compound  symmetry  system  functional  remark  result  observed
Na2PtCuAl4Ge2  I4/mmm  -  DFT-r2SCAN  -  bulk modulus 59 GPa  -
W26C27  P-6m2  -  DFT-r2SCAN  -  density 15.13 g/cm³; energy above competing phases 116 meV/atom; cohesive energy 7.85 eV/atom; states at Fermi level 0.19 per eV per atom  -
BeB2  P6/mmm  -  r2SCAN+rVV10  -  computed band gap 0.00 eV  -
LaAlS3  C2/c  -  r2SCAN+rVV10  -  shear modulus 22 GPa; Young's modulus 59 GPa  -
Ti7Pt6Cu3N3  Pm-3m  -  DFT-r2SCAN  -  bulk modulus 225 GPa  -
TiRuO3  R-3  -  DFT-PBEsol  -  shear modulus 78 GPa; Young's modulus 211 GPa  -
RbNi12CuZn9Sb2  P4mm  -  DFT-r2SCAN  -  energy of formation -0.23 eV per atom  -
ScTaAl2  I4/mmm  (213) surface  DFT-r2SCAN  -  surface energy 1.89 J/m²  -
ordered Ga0.5Al1.5O3  Cm  -  HSEsol  -  volume 9.4 Å³ per atom  -
CuSiO3  P2/m  -  r2SCAN+U  -  volume 12.6 Å³ per atom  CuSiO3 (R-3): volume 15.50 Å³/atom (diffraction)
MgCd2Se3(010) slab  Cmc21  -  r2SCAN+rVV10  -  surface energy 0.48 J/m²  -
CuInZrS3  Pnma  -  DFT-r2SCAN  -  density 4.59 g/cm³; energy above competing phases 43 meV/atom; cohesive energy 4.57 eV/atom  -
BaGeC  R-3m  -  DFT-r2SCAN  -  volume 25.8 Å³ per atom  -
CoHfN2(01-12) slab  P3m1  -  DFT-r2SCAN  -  surface energy 1.62 J/m²  -
Cu2Ni3O2(TeO3)2  R-3m  -  r2SCAN+U  -  volume 14.6 Å³ per atom  -
Np4Tc7Ge6  Im-3m  -  DFT-r2SCAN  -  density 11.80 g/cm³; energy above competing phases -33 meV/atom; cohesive energy 5.43 eV/atom; states at Fermi level 0.85 per eV per atom  -
B2 AuZn(110) slab  -  -  DFT-r2SCAN  -  work function 4.85 eV  -
Zn2FeRu(P2O7)2  P-1  -  r2SCAN+rVV10  the magnetic order is undecided  net moment 0.18 μB per atom  -
AgBi3  Imm2  -  r2SCAN+rVV10  -  net moment 0.00 μB per atom  -
CaV7O8  Fm-3m  -  r2SCAN+U  -  density 5.19 g/cm³; energy above competing phases 37 meV/atom  -
Ir3Si2(0001) slab  P-3m1  -  DFT-r2SCAN  -  work function 5.24 eV  -
Cs2Cd3S4  Ibam  -  r2SCAN+rVV10  -  volume 28.9 Å³ per atom  -
Ni6AuGe  P4/mmm  -  DFT-r2SCAN  -  shear modulus 70 GPa; Young's modulus 188 GPa  -
Y5MgAl3  P63/mcm  -  DFT-r2SCAN  -  volume 25.8 Å³ per atom  -
Nb2SiC  P63/mmc  -  DFT-HSE06  -  computed band gap 0.00 eV  -
Mg2CoNi3  P63/mmc  (21-30) surface  DFT-r2SCAN  -  surface energy 1.78 J/m²  -
spinel Mg2GeO4  -  -  an optimally tuned hybrid (PBE-based, with a spin-orbit correction)  -  computed excess of the least direct gap over the band gap, by the optimally tuned hybrid 0.00 eV  -
BeMoN2(10-11) slab  R3m  -  DFT-r2SCAN  may be polar  surface energy 2.43 J/m²  -
rutile ZnF2  -  -  DFT-HSE06  -  energy of formation -2.50 eV per atom  formation enthalpy -764 kJ/mol (tetragonal)
VRu3  P63/mmc  -  DFT-r2SCAN  -  shear modulus 117 GPa; Young's modulus 309 GPa  -
In3Se4  R-3m  -  r2SCAN+rVV10  -  energy of formation -0.66 eV per atom  -
rhombohedral Bi  R-3m  -  r2SCAN+rVV10  -  volume 35.5 Å³ per atom  volume 35.39 Å³/atom (diffraction)